| Compound | Symmetry | Method | ε$_{elec}$ from r2SCAN | experiment |
|---|---|---|---|---|
| K4PbO4 | P-1 | r²SCAN | 2.91 | - |
| cubic Ag$_{6}$O(SeO$_{4}$)$_{2}$ | Fm$\bar{3}$m, no. 225 | r²SCAN | 7.11 | - |
| α-quartz germania | - | r²SCAN | 2.94 | GeO2 (P42/mnm): electronic permittivity 4.4 (along c) |
| tetragonal Ba$_{4}$Bi$_{2}$Te | I$\bar{4}$2d, no. 122 | r²SCAN | 8.87 | - |
| BiNbO4 | P3 | r²SCAN | 3.74 | - |
| Cd6TeSe5 | Pmm2 | r²SCAN | 6.76 | - |
| yttrium orthoaluminate perovskite | - | r²SCAN | 3.84 | electronic permittivity 3.677 (orthorhombic distorted perovskite (Pbnm), single crystal, along a, 300 K, spectroscopic ellipsometry) |
| tetragonal Ba$_{3}$Zr$_{2}$S$_{7}$ | P4$_{2}$/mnm, no. 136 | r²SCAN | 6.94 | - |
| triclinic CsGa$_{3}$Te$_{8}$Cl$_{12}$ | P1, no. 1 | r²SCAN | 4.44 | - |
| tetragonal bismuth(III) oxide | P4$_{2}$, no. 77 | r²SCAN | 3.98 | - |
| half-Heusler LiCdP | F$\bar{4}$3m, no. 216 | r²SCAN | 9.23 | - |
| cubic CsPaSe$_{3}$ | Pm$\bar{3}$m, no. 221 | r²SCAN | 8.86 | - |
| monoclinic magnesium metagermanate | C2/m, no. 12 | r²SCAN | 3.19 | - |
| orthorhombic LaMgGaTe$_{4}$ | I222, no. 23 | r²SCAN | 9.31 | - |
| cubic silicon dicarbodiimide | Pn$\bar{3}$m, no. 224 | r²SCAN | 2.47 | - |
| tetragonal bismuth oxyfluoride | I$\bar{4}$, no. 82 | r²SCAN | 3.74 | - |